Calculated properties

* SnOs2MnSc2 (space group No. 164): r²SCAN+rVV10 DOS near E_F (about ±0.2 eV) 0.262 states/eV per atom, near-E_F spin polarization 13.12 %, largest local magnetic moment (spin contribution) 3.795 μ_B
* Zr2SnSe3S3 (space group No. 1): r²SCAN+D3(BJ) reciprocal of the direction-averaged inverse hole effective mass 0.633 m_0
* Nb3Ru (space group Fm-3m): HISS (remark: doubtful: it includes the strain energy of another functional's geometry) energy relative to the P4/mmm phase 46.19 meV per atom
* RhAlMo2 (space group No. 123): PET-MAD-S 1.6 (machine-learned potential) (remark: doubtful: the cell is unstable against strain in DFT) c11 200.6 GPa, c12 327.8 GPa, c13 179.1 GPa, c33 255.4 GPa, c44 95.01 GPa
* K2MgGeSe3S (space group Cm): PBEsol mean electronic dielectric constant ε_∞ 5.218, orientationally averaged refractive index in the long-wavelength limit 2.284
* Cu2TeBr6 (space group R-3): HSE06+D3(BJ) formation energy from the elements -0.55 eV atom⁻¹
* ZnNiBa2As2 (space group No. 187): optB86b-vdW DOS near E_F (about ±0.2 eV) 0.594 states/eV per atom
* ZrTi4N4 (space group No. 87), on the lattice of Hf4ZrN4: PBEsol (remark: without LO-TO splitting) maximum zone-center phonon frequency (no LO-TO splitting) 478 cm^-1
* Si2GeSn (space group No. 25): PBEsol formation energy from the elements 0.10 eV atom⁻¹
* Sn4Cu2In (space group No. 166), +2% biaxial strain in the (11-20) plane: PET-OMAD-S (machine-learned potential) strain energy E_s 3.203 meV per atom, ⟨σ_∥⟩ (tension positive) 1.196 GPa
* La4N2S3 (space group C2/c), -1.5% uniaxial strain along [010]: r2SCAN lowest Γ-point phonon frequency excluding acoustic modes (imaginary reported as negative) 66.72 cm^-1, mean electronic dielectric constant ε_∞ 6.327, orientationally averaged refractive index in the long-wavelength limit 2.515
* AlCoIrSc (space group No. 216): r²SCAN-L cell volume per atom 14.2 A^3/atom
* Sn2GeSi5 (space group No. 156), -0.8% biaxial strain in the (0001) plane: PET-OMat-S (machine-learned potential) strain energy E_s 1.416 meV per atom, ⟨σ_∥⟩ (tension positive) -1.164 GPa
* CsI2 (space group No. 12), +4.5% shear strain between [010] and [100]: HSE06 lowest Γ-point phonon frequency excluding acoustic modes (imaginary reported as negative) 10.80 cm^-1
* Hg4Se2STe (space group Pm): PET-OMat-S (machine-learned potential) (remark: without LO-TO splitting) maximum zone-center phonon frequency (no LO-TO splitting) 219 cm^-1
* NbCrSr2O6 (space group No. 12), at 6 GPa: r2SCAN (remark: not the ground state) net magnetic moment μ 0.30 Bohr magnetons per atom
* BiAsTe3 (space group P21/m): LDA reciprocal of the direction-averaged inverse hole effective mass 0.469 m_0
* GaIn3P2Sb2 (space group No. 160), +3.6% biaxial strain in the (0001) plane, other dimensions held: AM05 DOS near E_F (about ±0.2 eV) 0.045 states/eV per atom
* Ba3GaO (space group Pm-3m), on the lattice of Ca3GaO: HSE06 calculated electronic band gap 0.00 eV
* Ca4NaB3N6 (space group No. 229): PET-OMat-S (machine-learned potential) bulk modulus B 79 GPa
* InAgTe2O8 (space group No. 12), -1.5% biaxial strain in the (001) plane: HSE06 calculated lowest direct band-gap energy E_dir 2.055 eV, strain energy E_s 1.831 meV per atom, ⟨σ_∥⟩ (tension positive) -1.129 GPa
* BaCdIn3 (space group I-4m2), +2% uniaxial strain along [100], other dimensions held: r2SCAN (remark: without LO-TO splitting) maximum zone-center phonon frequency (no LO-TO splitting) 151 cm^-1
* NiMoW2 (space group No. 123): revTPSS DOS near E_F (about ±0.2 eV) 0.791 states/eV per atom, average v_F 5.425 10⁵ m/s
* Bi3ScSe3Te3 (space group R3m): r²SCAN+rVV10 calculated lowest direct band-gap energy E_dir 1.014 eV
* Mg3HfTi2Zr3Pd3 (space group Cmm2): r2SCAN cell volume per atom 19.0 A^3/atom
* Mn3CrMo2 (space group No. 166): r²SCAN+rVV10 (remark: doubtful: the reference from which the result counts may be unsound) formation energy from the elements 0.21 eV atom⁻¹
* Zn4HgMg3Te8 (space group No. 156): r2SCAN lowest Γ-point phonon frequency excluding acoustic modes (imaginary reported as negative) 15.58 cm^-1, average κ_L at 300 K 3.122 W/mK, lattice thermal conductivity κ_⊥ (normal to c) at 300 K 3.915 W/mK, lattice thermal conductivity in the c direction at 300 K 1.537 W/mK, average lattice thermal conductivity of the isotopically pure crystal at 300 K 3.220 W/mK
* InNi3 (space group No. 139): LDA formation energy from the elements -0.08 eV atom⁻¹ [expt.: InNi3 (P63/mmc): formation enthalpy -46.93 kJ/mol (298.15 K, experimental value quoted from Schmid)]
* Co2VTaSb2 (space group No. 115): TM DOS near E_F (about ±0.2 eV) 0.691 states/eV per atom, near-E_F spin polarization 89.26 %, largest local magnetic moment (spin contribution) 1.717 μ_B
* SnSi2Ge3 (space group No. 44): PBEsol transverse sound velocity v_t of the polycrystalline aggregate 3.180 km s⁻¹, θ_D from elastic constants 366.5 K
* dihafnium nitride (space group No. 166): PET-OMAD-S (machine-learned potential) isotropic shear modulus μ (Hill approximation) 68.82 GPa, modulus of elasticity (Hill average) 182.7 GPa, c11 294.4 GPa, c12 116.2 GPa, c13 112.6 GPa, c33 312.2 GPa
* NbHfC2 (space group No. 59): PBEsol resistivity ρ at 300 K 22.4 μΩ cm